| formula | space group | system | method | remark | result | measured |
|---|---|---|---|---|---|---|
| CdPSe2S | C2/m | - | HSE06+D3 | - | calculated minimum direct band gap 2.820 eV | - |
| Zn2GaNO2 | Cmc21 | (100) surface, 14.4 Å film | DFT-r2SCAN | - | CBM depth below vacuum 3.99 eV | - |
| TaMoO4 | Cmmm | (100) surface, 10.4 Å film | PBEsol+DMFT | - | largest long-lived d-shell local moment in the paramagnetic state 1.660 μ_B; max. instantaneous d moment 2.188 μ_B | - |
| SnCdCu2SeTe3 | Cm | phosphorus incorporated on the tellurium sublattice (site 2 of 2), 8.33% P | DFT-HSE06 | - | calculated width of the largest electronic gap close to E_F 0.567 eV; calculated E_gap (HOMO-LUMO) 0.000 eV | - |
| Ba2Zn4InGe3 | P-4m2 | Cd substituting for In, 1 in 4 | DFT-r2SCAN | - | energy of substitution 0.37 eV | - |
| SnPd2Y | - | film, in (110) orientation,, about 7 Å thick, with Ni for the outermost Pd | DFT-PBEsol | - | average distance from each atom to its closest neighbor 2.726 Å; thickness d from the bottommost to the topmost atom 4.836 Å; nearest-neighbour separation between a substitutional atom and the host film 2.593 Å | - |
| CoLa2SrBaTe2O12 | R3 | - | DFT-r2SCAN | doubtful | orientationally averaged effective hole mass (harmonic average) 7.686 mₑ | - |
| WPdNi4 | F-43m | - | DFT-r2SCAN | - | DOS within ~0.4 eV of E_F 0.798 states/eV per atom | - |
| Ga2Zr6P | P-62m | - | PET-OMat-S (machine-learned potential) | - | mean atomic volume 20.0 Å^3/atom | - |
| Ga19Al2Cu3Ba6 | C2 | middle pair | DFT-PBEsol | - | DOS within ~0.4 eV of E_F 0.348 states/eV per atom; pair binding energy (negative = bound) 0.006 eV | - |
| Zn3AuNiPtZr3 | P3 | hafnium incorporated on the zirconium sublattice, 1 in 9 | DFT-r2SCAN | - | DOS within ~0.4 eV of E_F 0.558 states/eV per atom | - |
| Zn3MgSe3Te (11-20) | P3m1 | 6.2 Å film | DFT-HSE06 | - | CBM depth below vacuum 3.16 eV | - |
| V5Sb4 | I4/m | - | DFT-r2SCAN | - | calculated bandgap energy 0.00 eV | - |
| Al2Cu3Au (001) | I41/amd | 11.5 Å film | DFT-r2SCAN | - | surface energy σ 1.81 J m⁻² | - |
| CrMnYSi2 | I-4m2 | neutral carbon interstitial, 25-atom cell | DFT-PBEsol | - | DOS within ~0.4 eV of E_F 0.800 states/eV per atom; spin polarisation of the electronic states near the Fermi level 4.26 %; total spin moment per cell 4.606 μ_B; maximum local spin moment 2.011 μ_B | - |
| In4Cu3Ni5 | P3m1 | - | DFT (LDA) | - | DOS within ~0.4 eV of E_F 0.565 states/eV per atom | - |
| AlAu3Ba4 | Pmm2 | neutral missing barium atom (site 3 of 4), 32-atom cell | optPBE-vdW | - | DOS within ~0.4 eV of E_F 0.773 states/eV per atom | - |
| La2Hf | Immm | - | DFT-PBEsol | - | calculated bandgap energy 0.00 eV | - |
| Sn5InNi3 | P6/mmm | neutral missing tin atom (next to 6 Ni), 27-atom cell | HSEsol | - | DOS within ~0.4 eV of E_F 0.430 states/eV per atom | - |
| KH2N | P21212 | neutral missing nitrogen atom, 32-atom cell | DFT-HSE06 | doubtful: the moment doesn't fit the electron count, so bands are partly filled on this k-mesh | calculated width of the largest electronic gap close to E_F 2.873 eV; calculated E_gap (HOMO-LUMO) 0.000 eV; total spin moment per cell 0.750 μ_B; maximum local spin moment 0.020 μ_B | - |
| CrHgF6 | R-3 | - | DFT-r2SCAN | - | a 5.126 Å; cell parameter along the c axis 14.26 Å | a = 5.128, c = 14.265 Å (diffraction) |
| Mg2Zn3S2Te3 | Cm | neutral Te vacancy (site 2 of 3), 30-atom cell, from the pure elements | PET-OMat-S (machine-learned potential) | - | formation energy E_f 2.43 eV | - |
| Mg2Au4AgAl | R-3m | (11-20) surface, 11.4 Å film | HSEsol | - | calculated bandgap energy 0.00 eV | - |
| Ga2Ni2Ba | Cmcm | neutral boron interstitial, 30-atom cell, from the pure elements | r2SCAN+SOC | doubtful: it includes the strain energy of another functional's geometry | formation energy E_f 0.29 eV | - |